According to mBEEF, trigonal potassium nickel gallium fluoride KNiGaF$_{6}$ in P312 (ferromagnetic alignment) has a maximum local spin moment of 1.763 μ_B.
According to SCAN0, rhombohedral sodium gadolinium oxide NaGdO$_{2}$ in R$\bar{3}$m has a maximum local spin moment of 6.873 μ_B.
At the HSE06 hybrid DFT level, Cu2MnGeS2Te2 in C2 shows a maximum local spin moment of 4.455 μ_B.
According to HSE06 hybrid DFT, monoclinic magnesium silver manganese oxide MgAg$_{2}$MnO$_{4}$ in P2/m ((001) plane strained biaxially by -1.5%) has a maximum local spin moment of 2.780 μ_B, a strain energy E$_{s}$ of 4.587 meV atom⁻¹ and an average in-plane stress (tensile positive) of -4.270 GPa.
Measurements on Sr2NiWO6 (I4/m) find an ordered moment of 1.9 μB (for Ni, give or take 0.2, at 1.5 K, by neutron diffraction, on a powder). At the r2SCAN meta-GGA level, cubic strontium nickel tungstate in Fm$\bar{3}$m shows a maximum local spin moment of 1.688 μ_B.
At the HSE06 hybrid DFT level, monoclinic magnesium vanadium oxide Mg$_{2}$V$_{3}$O$_{8}$ in C2/m ((001) plane strained biaxially by +3%) shows a maximum local spin moment of 0.988 μ_B, a strain energy E$_{s}$ of 11.96 meV atom⁻¹ and an average in-plane stress (tensile positive) of 6.152 GPa.
At the OFR2 level, orthorhombic calcium manganese oxide CaMnO$_{2}$ in Pmmn (under 2 GPa pressure) shows a maximum local spin moment of 4.462 μ_B.
At the HSE06 hybrid DFT level, orthorhombic cesium rubidium nickel iodide CsRbNiI$_{5}$ in Imm2 shows a maximum local spin moment of 1.216 μ_B.
At the r2SCAN meta-GGA level, monoclinic CsVAs$_{2}$O$_{7}$ in C2 ((010) plane strained biaxially by +3%) shows a maximum local spin moment of 1.856 μ_B, a strain energy E$_{s}$ of 5.847 meV atom⁻¹ and an average in-plane stress (tensile positive) of 1.815 GPa.
In the lab, unstrained CsCoCl3 (P63/mmc) shows an ordered moment of 3.11 μB (single crystal, for Co, neutron diffraction). According to HSE03, hexagonal CsCoCl$_{3}$ (cesium cobalt trichloride) in P6$_{3}$/mmc ((0001) biaxial strain, ε$_{∥}$ = +2.25%, ε$_{⊥}$ = 0) has a maximum local spin moment of 2.667 μ_B.
According to DFT-LDA, tetragonal O (oxygen) in P4$_{2}$/mnm (under 2 GPa pressure) has a maximum local spin moment of 0.543 μ_B.
According to HSE06 hybrid DFT, cubic Mg-Ta-Co compound MgTaCo$_{2}$ in Fm$\bar{3}$m (at the lattice parameters of MgTaRu$_{2}$) has a maximum local spin moment of 1.692 μ_B.
According to optB86b-vdW, monoclinic CuGeF$_{4}$ in C2/c (under 3 GPa pressure) has a maximum local spin moment of 0.683 μ_B.
At the mBJ level, orthorhombic barium calcium manganese oxide BaCaMnO$_{4}$ in Fmm2 shows a maximum local spin moment of 2.514 μ_B.
According to r2SCAN meta-GGA, CrRuP in Pnma (at 5 GPa) has a maximum local spin moment of 3.186 μ_B and a median optical excitation energy of 2.041 eV.
In experiments on BiFeO3 (R3c), the ordered moment is 3.9 μB (for Fe, give or take 0.2, including the spin that spreads onto neighbouring oxygen, at 5 K, by inelastic neutron scattering, on a single crystal). According to r²SCAN+rVV10, T-phase bismuth ferrite (+2.4% uniaxial strain parallel to [110]) has a maximum local spin moment of 3.939 μ_B, a strain energy E$_{s}$ of 4.385 meV atom⁻¹ and a uniaxial stress σ (positive in tension) of 4.580 GPa.
According to DFT (PBEsol), triclinic chromium vanadium niobium nitride Cr$_{2}$VNb$_{2}$N$_{5}$ in P1 (P1 ordered phase) (remark: doubtful) has a maximum local spin moment of 1.992 μ_B.
According to PBEsol+U, tetragonal lithium manganese chloride Li$_{2}$MnCl$_{4}$ in I$\bar{4}$2m (ferromagnetic alignment) has a maximum local spin moment of 4.266 μ_B.
According to HISS, Cr3FeS4 in I-42m (on the lattice of Cu3FeS4) has a maximum local spin moment of 3.430 μ_B.
According to PBE0-1/3, tetragonal magnesium vanadium oxide Mg$_{4}$VO$_{5}$ in I4/m (uud state) has a maximum local spin moment of 2.643 μ_B and an E − E(FM start) of -24.18 meV per V atom.
At the HSE06 hybrid DFT level, tetragonal MnCdGe$_{2}$As$_{4}$ in I$\bar{4}$ shows a maximum local spin moment of 4.409 μ_B.
In the lab, unstrained RbFeCl3 (P63/mmc) shows an ordered moment of 2 μB (for Fe, 1.6 K, neutron powder diffraction). At the LDA+U level, RbFeCl3 in #221 (-1.5% strain applied along the [001] axis) shows a maximum local spin moment of 3.586 μ_B.
According to HSE06 hybrid DFT, LaCrH6 in R-3m has a maximum local spin moment of 2.908 μ_B.
In the lab, Sr3Fe3Si2SbO14 (P321) shows an ordered moment of 4.31 μB (for Fe, 1.8 K, neutron powder diffraction). At the r2SCAN meta-GGA level, Sr3Fe3Si2SbO14 in P321 (spins up-up-down) shows a maximum local spin moment of 3.732 μ_B and an energy difference E − E(ferromagnetic start) of -24.04 meV per Fe atom.
Experimentally, LiCrTe2 (P-3m1) has an ordered moment of 2.36 μB (for Cr, 4 K, neutron powder diffraction). At the PBE0 level, LiCrTe2 in P-3m1 (spins parallel) shows a maximum local spin moment of 3.298 μ_B.
At the B3LYP level, rhombohedral cadmium lanthanum manganese oxide CdLa$_{2}$MnO$_{6}$ in R$\bar{3}$ (at the lattice parameters of MgLa$_{2}$MnO$_{6}$) shows a maximum local spin moment of 2.576 μ_B.
According to r2SCAN meta-GGA, orthorhombic Cr$_{2}$Se$_{2}$ClI in Pmm2 ((001) plane strained biaxially by +3%) has a maximum local spin moment of 3.199 μ_B.
At the PBE+U level, CaNi2O4 in P2/c shows a maximum local spin moment of 1.180 μ_B.
In the lab, MnC2N2S2 (C2/m) shows an ordered moment of 4.02 μB (for Mn, at 1.5 K, by neutron diffraction, on a powder). At the LDA+U level, MnC2N2S2 in #12 (parallel magnetic moments) shows a maximum local spin moment of 4.498 μ_B.
According to DFT (PBEsol), triclinic magnesium manganese nitride Mg$_{2}$MnN$_{3}$ in P$\bar{1}$ (-3% uniaxial strain parallel to [001]) has a maximum local spin moment of 0.934 μ_B, a strain energy E$_{s}$ of 3.383 meV atom⁻¹ and a uniaxial stress σ (positive in tension) of -3.400 GPa.
At the HSE06 hybrid DFT level, tetragonal hafnium chromium nitride Hf$_{4}$CrN$_{4}$ in I4/m (at the lattice parameters of Hf$_{4}$TiN$_{4}$) shows a maximum local spin moment of 2.777 μ_B.
At the BLYP level, monoclinic Fe$_{2}$S$_{3}$ (iron(III) sulfide) in P2$_{1}$/m (remark: doubtful: the result may owe much to the strain of another method's geometry) shows a maximum local spin moment of 0.381 μ_B.